DFT results

MgTe (#166) by rev-vdW-DF2 => average volume per atom 33 Å³ per atom [experiment: MgTe (P63mc): volume = 33.00 Å³/atom (diffraction)]
CdZn3Se4 (#115), ε_biax = +0.75% in the (110) plane by Stillinger-Weber (force field) => average volume per atom 24 Å³ per atom
FeCo2Pb (#225) by LDA => average volume per atom 13 Å³ per atom
CsCdBiBr6 (#149) by SOGGA => average volume per atom 40 Å³ per atom
KRbNa2S2 (P4mm) by LDA => average volume per atom 25 Å³ per atom
Ga7As3Sb4 (#160) by PBEsol => average volume per atom 26 Å³ per atom
Li2HgPbO4 (#121) by PBEsol => average volume per atom 13 Å³ per atom
Zr6PtPd (#200) by HSE06 => average volume per atom 20 Å³ per atom
Ga2AlP2As (Cm), +0.8% uniaxial strain along [100] by PBEsol => average volume per atom 21 Å³ per atom
CsCdBiCl6 (#149) by PET-OMAD-S (machine-learned potential) => average volume per atom 35 Å³ per atom
Mo3W2Ru (#123) by SOGGA11 => average volume per atom 16 Å³ per atom
Li2TiI6 (R-3) by r2SCAN+rVV10+SOC => average volume per atom 32 Å³ per atom
SrTiPt2Ga (I-4m2), -1.5% biaxial strain in the (001) plane by r2SCAN => average volume per atom 20 Å³ per atom
InPS4 (#82), under uniaxial strain of +1.5% in the [001] direction by r2SCAN => average volume per atom 25 Å³ per atom [experiment: unstrained InPS4 (I-4): volume = 23.87 Å³/atom (diffraction)]
LaInTe (#129) by HISS => average volume per atom 31 Å³ per atom
Ag4AuSn (C2), -2.4% uniaxial strain along [001] by BEEF-vdW => average volume per atom 19 Å³ per atom
MgPb5 (#189) by HSE06 => average volume per atom 30 Å³ per atom
LaBiFe2O6 (#155) by SevenNet-0 (machine-learned potential) => average volume per atom 12 Å³ per atom
Ga3BP4 (#115), ε_biax = +1.5% in the (001) plane by MACE-MPA-0+D3(BJ) (machine-learned potential) => average volume per atom 18 Å³ per atom
Na3InI2Cl4 (P-1) by r2SCAN => average volume per atom 30 Å³ per atom
Rb3InP2 (#72) by r2SCAN => average volume per atom 35 Å³ per atom
BaSrSbI (#160) by HISS => average volume per atom 43 Å³ per atom
Pt (P63/mmc) by PET-MAD-S 1.6 (machine-learned potential) => average volume per atom 15 Å³ per atom [experiment: Pt (Fm-3m): volume = 15.09 Å³/atom (diffraction)]
Zn4S3Se (#115), at 8 GPa by r2SCAN => average volume per atom 19 Å³ per atom
CsMgSbBr6 (#149), at 1.5 GPa by HISS => average volume per atom 36 Å³ per atom
Sc2NiP (Amm2) by HSE06 => average volume per atom 17 Å³ per atom
BaSe3 (P-421m), +2.4% uniaxial strain along [100] by PBEsol => average volume per atom 27 Å³ per atom [experiment: unstrained BaSe3 (P-421m): volume = 28.15 Å³/atom (diffraction)]
VMo (#227) by HSE03 => average volume per atom 14 Å³ per atom
2H-BaNiO3 (P63/mmc), -0.75% biaxial strain in the (10-10) plane by r2SCAN => average volume per atom 13 Å³ per atom [experiment: unstrained BaNiO3 (P63/mmc): volume = 13.20 Å³/atom (diffraction)]
HgGa2SeTe3 (P1) by PBEsol => average volume per atom 30 Å³ per atom
Al2WO6 (P-31m), at 7.5 GPa by r2SCAN => average volume per atom 9 Å³ per atom
Ni4GeSi (#123) by AM05 => average volume per atom 13 Å³ per atom